| Formula | Symmetry | Case | Functional | Remark | Result | expt. |
|---|---|---|---|---|---|---|
| Sr2Ge | Fm-3m | - | WC | - | calculated energy gap 0.3 eV | - |
| Cd₂S₅SeZn₄ | P1, No. 1 | +3% uniaxial strain along [001], other dimensions held | SevenNet-l3i5+D3(BJ) (machine-learned potential) | - | strain energy 6.215 meV/atom; stress along the uniaxial loading direction (positive for tension) 2.998 GPa | - |
| Al₃As₄GaIn₂P₂ | Cm, No. 8 | - | HSE06 hybrid DFT | without LO-TO splitting | highest phonon wavenumber at q = 0 (without LO–TO splitting) 386 cm-1 | - |
| Ba2TlNbO6 | I4/m | - | HLE17 | doubtful | mh* (harmonic average over directions) 2.002 mₑ | - |
| stannic sulfide | P2₁, No. 4 | - | PET-MAD-S 1.6 (machine-learned potential) | - | E_form -0.4 eV atom⁻¹ | SnS2 (P-3m1): formation enthalpy = -36.7 kcal/mol (298 K) |
| ordered HgSn₀.₅Si₀.₅Sb₂ | I4̄, No. 82 | - | HSE06 hybrid DFT | - | calculated energy gap 0.0 eV | - |
| h-Al₂Ti | - | - | HSE03 | - | V/N 16 A^3/atom | volume = 16.09 Å³/atom (diffraction) |
| CN₅Nb₅Ru | P3m1, No. 156 | - | HSE06 hybrid DFT | - | D(E) averaged from about 0.4 eV below to about 0.4 eV above EF 0.415 states/eV per atom | - |
| Ag₆F₈Sr | R3̄, No. 148 | -1.5% uniaxial strain along [1-100] | RS-DDH | - | calculated minimum vertical band gap 3.425 eV | - |
| HfSe₂SnTe₂ | P3̄m1, No. 164 | -3.6% uniaxial strain along [0001] | r²SCAN+D3(BJ) | - | a 3.909 Å; unit-cell edge length c 12.51 Å; volumetric mass density 7.126 g/cm³; average nearest-neighbor distance 2.799 Å; min. Hf–1NN distance 2.865 Å; first-shell Hf bond distance (max.) 2.865 Å | - |
| CdHgZn2Se4 | P3m1 | - | GGA-PBEsol | - | V/N 25 A^3/atom | - |
| CMo₂V | P6₃/mmc, No. 194 | - | r2SCAN meta-GGA | - | V/N 13 A^3/atom | - |
| As₂In₂ORb₂ | C2/m, No. 12 | - | HSE06 hybrid DFT | - | a 13.04 Å; unit-cell edge length b 4.302 Å; unit-cell edge length c 8.157 Å; volumetric mass density 4.791 g/cm³; average nearest-neighbor distance 2.545 Å; lattice angle β of the conventional cell 120.9 ° | - |
| RbGeP | R3m | - | PET-OMAD-S (machine-learned potential) | - | single-crystal elastic constant C44 21.70 GPa; Poisson's ratio from the Hill-averaged bulk and shear moduli 0.233; polycrystalline longitudinal sound velocity 4.082 km/s; vt (polycrystal) 2.410 km/s; Debye temperature (elastic) 267.2 K | - |
| BrI₃PbRb₂ | Immm, No. 71 | - | r²SCAN+SOC | - | calculated energy gap 1.4 eV | - |
| CsCuS | Cmcm, No. 63 | -1.2% uniaxial strain along [010] | HSE06 hybrid DFT | - | calculated energy gap 2.7 eV | - |
| CuRh₃ | I4/mmm, No. 139 | - | DFT-LDA | - | D(E) averaged from about 0.2 eV below to about 0.2 eV above EF 1.132 states/eV per atom; mean carrier speed at the Fermi energy 3.247 10⁵ m/s | - |
| Se₄Sn₂TaTe₂ | P3m1, No. 156 | - | BEEF-vdW | - | E_form -0.3 eV atom⁻¹ | - |
| HfSe₆SnZr | R3, No. 146 | - | BEEF-vdW | - | E_form -0.9 eV atom⁻¹ | - |
| La₂SbSe | R3̄m, No. 166 | - | GGA-PBEsol | - | single-crystal elastic constant C13 52.84 GPa; single-crystal elastic constant C33 89.17 GPa; single-crystal elastic constant C44 56.46 GPa; free-carrier plasma energy averaged over all directions 3.688 eV; intraband plasma frequency ωp (E ∥ ab) 3.561 eV; intraband plasma frequency ωp (E ∥ c) 3.929 eV | - |
| CuGe₂SiSr | I4mm, No. 107 | - | GGA-PBEsol | - | lowest zone-center optical phonon frequency (negative if imaginary) 110.8 cm-1; e-ph resistivity at 300 K (I ∥ ab) 9.928 μΩ cm; c-axis electron-phonon resistivity at 300 K 62.04 μΩ cm; electron-phonon coupling constant λ 0.334; electronic mean free path ℓ at 300 K 14.27 nm | - |
| AgCoGaZn | F4̄3m, No. 216 | on the lattice of IrCoZnGa | GGA-PBEsol | - | net magnetization 0.1 μ_B/atom | - |
| ordered Sr₀.₅Ba₀.₅CuAs | P3̄m1, No. 164 | - | HSE06 hybrid DFT | - | lowest zone-center optical phonon frequency (negative if imaginary) 77.84 cm-1 | - |
| In4AlGaAs4Sb2 | P1 | - | MACE-MPA-0 (machine-learned potential) | - | V/N 30 A^3/atom | - |
| AuSiAs | R3m | +3% uniaxial strain along [11-20], other dimensions held | GGA-PBEsol | - | lowest zone-center optical phonon frequency (negative if imaginary) 78.89 cm-1 | - |
| AgBa₂Mg | Amm2, No. 38 | - | GGA-PBEsol | - | lowest zone-center optical phonon frequency (negative if imaginary) 51.62 cm-1 | - |
| Ag₂Hf | P6/mmm, No. 191 | - | HISS | - | bulk modulus B 111 GPa | - |
| magnesium thioindate | P4̄2m, No. 111 | - | PBEsol+D3(BJ) | - | E_form -0.9 eV atom⁻¹ | - |
| B₄CaZr | P6/mmm, No. 191 | - | HSE06 hybrid DFT | without LO-TO splitting | highest phonon wavenumber at q = 0 (without LO–TO splitting) 774 cm-1 | - |
| NbTa2 | Fd-3m | - | PET-MAD-S 1.6 (machine-learned potential) | - | E_form 0.2 eV atom⁻¹ | - |
| LaAg2Au2In | Imm2 | - | r2SCAN meta-GGA | - | V/N 21 A^3/atom | - |
| Cu2CdSiSe2Te2 | C2 | - | MACE-MPA-0 (machine-learned potential) | - | V/N 26 A^3/atom | - |